Computed values

| formula | space group | case | method | remark | result | expt. |
|---|---|---|---|---|---|---|
| Mg2AuGa3 | P3m1, #156 | - | Meep, on r2SCAN | - | contrast of the mask's dense lines 93.8 %; mask's difference in best focus between two pitches 17.8 nm | - |
| La2Ni5B4 | C2/m | - | DFT (r2SCAN) | - | magnetic moment 0.00 μB/atom | - |
| Ta4AlC3 | P6_3/mmc, #194 | - | the bands' velocities (r2SCAN, with PBEsol's spin-orbit correction) | - | plasma energy in r2SCAN, with any correction for spin-orbit coupling 3.26 eV | - |
| Ho2Rh12As7 | P-3, #147 | - | DFT (r2SCAN) | 4f moments left out | magnetic moment 0.00 μB/atom | - |
| HgBeSe2 | I-42d | - | AMSET without the carriers' screening of phonons (r2SCAN's bands fitted to HSE06's, with spin-orbit coupling) | - | share of polar phonons in the pure crystal's scattering of electrons at 600 K 98 %; ratio of the best axis's peak power factor with electrons at 600 K by AMSET to the worst axis's at that doping 1.4; peak power factor with electrons at 600 K by AMSET along the best axis 3.3 μW/(cm K²); conductivity with 10¹⁹ electrons per cm³ at 600 K by AMSET 97 S/cm; mobility with 10¹⁹ electrons per cm³ at 600 K by AMSET 60 cm²/(V s) | - |
| Ta2B | I4/mcm | start: r²SCAN | G0W0@r2SCAN | - | quasiparticle weight Z at the Fermi level by G0W0 from r2SCAN 0.74; narrowing of the bands at the Fermi level by G0W0 from r2SCAN 1 %; occupied bandwidth by G0W0 from r2SCAN 11.17 eV | - |
| ThPd | Pnma | - | r2SCAN, intrinsic part, bands filled at 300 K | - | spin Hall conductivity in r2SCAN with the spin along its own flow 411 ħ/e S/cm; spin Hall conductivity in r2SCAN 489 ħ/e S/cm | - |
| Cu2Ga2Se3S | C2, #5 | - | hybrid DFT (HSE06) | - | theoretical least direct gap 1.55 eV; density 5.22 g/cm³; energy above competing phases 5 meV/atom | CuGaS0.5Se1.5 (alloy, I-42d): band gap 1.87 eV (experimental value quoted from Samanta) |